Calculated properties

Crystal  Symmetry  System  expt.  Functional  Remark  Result
Pb2F2ClBr  P4mm, tetragonal  -1.5% uniaxial strain along [100]  -  DFT (r2SCAN)  -  ⟨ε∞⟩ 4.420; long-wavelength index of refraction (isotropic average) 2.102
BaNa2NBr  P4/mmm, tetragonal  +1% biaxial strain in the (110) plane  -  DFT-PBEsol  -  atomic volume 25.1 Å³ per atom
B3Sb2As  Imm2, orthorhombic  -  -  DFT-PBEsol  without LO-TO splitting  highest optical phonon frequency at Γ 671 cm-1
InF3  Pm-3m, cubic  -3% biaxial strain in the (110) plane  unstrained InF3 (R-3c): band gap 8.2 eV  GW (G₀W₀@PBE)  -  computed min. direct gap 7.775 eV
CuI2  P4_2/nmc, tetragonal  -  -  rVV10  -  c33 24.82 GPa; c44 9.70 GPa; Poisson's ratio (Hill) 0.361
Pb3GeSe4  P4/mmm, tetragonal  -  -  PET-OMAD-S (machine-learned potential)  -  formation enthalpy -0.42 eV/atom
SnKS2  R-3m, rhombohedral  +3% uniaxial strain along [0001]  -  DFT-PBEsol  -  density of states within about 0.2 eV of the Fermi energy 0.702 states/eV per atom; mean carrier speed at the Fermi energy 2.592 10⁵ m/s; energy relative to the unstrained structure 3.598 meV per atom; uniaxial stress σ (positive in tension) 1.636 GPa
NbTa2HfC4  P2/m, monoclinic  +3% shear strain between [010] and [001]  -  DFT (r2SCAN)  doubtful: a label or description may not fit the structure that was computed  density of states within about 0.2 eV of the Fermi energy 0.302 states/eV per atom; energy relative to the unstrained structure 7.110 meV per atom; shearing stress 6.609 GPa
FeSrO2  P4/mmm, tetragonal  +1.6% biaxial strain in the (001) plane  -  DFT-PBE  -  magnetic moment 0.77 μB/atom
MnO2  Pnnm  -  MnO2 (rutile, P42/mnm): ordered moment 2.34 μB (for Mn, neutron scattering)  DFT (r2SCAN)  -  largest atomic spin magnetic moment 2.680 Bohr magnetons
Al3Cu  Cmmm, orthorhombic  -  -  DFT (r2SCAN)  -  computed Eg 0.00 eV
Cu3CdO4  P3m1, trigonal  -  -  revPBE  -  density of states within about 0.2 eV of the Fermi energy 0.978 states/eV per atom; spin polarisation in the vicinity of the Fermi level -24.05 %; largest atomic spin magnetic moment 0.390 Bohr magnetons
RuOS  Pmn2_1, orthorhombic  +0.8% biaxial strain in the (001) plane  -  DFT-PBEsol  -  length of lattice vector a 3.345 angstrom; cell length b 5.235 angstrom; cell parameter along the c axis 4.125 angstrom; density ρ 6.855 g/cm³; nearest-neighbor distance averaged over all atoms 1.877 angstrom; minimum distance from Ru to its nearest neighbors 2.161 angstrom
CuAl  Pm-3m, cubic  at 2 GPa  -  DFT-PBE  doubtful  volume change -1.100 %
CaPbSn2O6  Amm2  -  -  LAK  -  computed Eg 2.49 eV
ordered Si0.5Ge0.5C7  Imm2, orthorhombic  -  -  CHGNet 0.3.0 (machine-learned potential)  -  atomic volume 6.8 Å³ per atom
La2PbGeO6  I4/m  -  -  MACE-MPA-0 (machine-learned potential)  -  atomic volume 14.6 Å³ per atom
bcc Fe  -  -  a = 2.866 Å (bcc, polycrystal, 298 K, high-purity vacuum-melted iron), density 7.87 g/cm³ (α)  DFT-PBE  -  length of lattice vector a 2.841 angstrom; density ρ 8.091 g/cm³; nearest-neighbor distance averaged over all atoms 2.460 angstrom
C2Si  P3m1, trigonal  -2.4% biaxial strain in the (0001) plane  -  non-SCC DFTB (tight binding)  -  energy relative to the unstrained structure 21.87 meV per atom; half-trace of the in-plane stress tensor (compression negative) -16.58 GPa
Zn3BeS4  R3m, rhombohedral  -  -  DFT (r2SCAN)  -  atomic volume 18.3 Å³ per atom
ordered Zr0.5Ti0.5Se2  -  two-dimensional structure, +1% biaxial strain in its plane  -  DFT-PBEsol  doubtful  density of states within about 0.2 eV of the Fermi energy 0.150 states/eV per atom
SrMnCoAs2  I-4m2  +0.8% biaxial strain in the (001) plane  -  DFT (LDA)  -  density of states within about 0.2 eV of the Fermi energy 0.584 states/eV per atom
NbHfSr2O6  P4/mmm, tetragonal  -  -  SevenNet-0 (machine-learned potential)  -  atomic volume 14.0 Å³ per atom
β-AlLi  Fd-3m, cubic  -  formation enthalpy -48.1 kJ/mol (298 K)  MACE-MPA-0 (machine-learned potential)  -  formation enthalpy -0.18 eV/atom